Within diffusion Monte Carlo on cohesion (with LDA's fixed nodes), CFC-12 (CCl$_{2}$F$_{2}$) in Fdd2, #43 is found to have a DMC cohesive energy of 3.46 eV per atom.
ZnSm$_{2}$BaO$_{5}$ in Pnma, #62 was studied in DFT-HSE06, where its mean atomic volume equals 14.6 Å3/atom. In the lab, it shows a volume of 14.64 Å³/atom (diffraction).
Within DFT-PBE, AlMoB MAB phase is found to have a shear modulus of 141 GPa and an E of 346 GPa. When AlMoB (Cmcm) is measured, the shear modulus is 151.2 GPa (layered orthorhombic AlMoB, ceramic, 300 K, resonant ultrasound spectroscopy) and the Young's modulus is 372.9 GPa (layered orthorhombic AlMoB, ceramic, 300 K, resonant ultrasound spectroscopy).
Within HSEsol, PtCs$_{2}$As$_{2}$ in Cmcm, #63 is found to have a calculated minimum direct energy gap of 1.94 eV, a D$_{calc}$ of 5.80 g/cm3 and a signed distance to the hull of all other phases (positive above) of -51 meV atom⁻¹.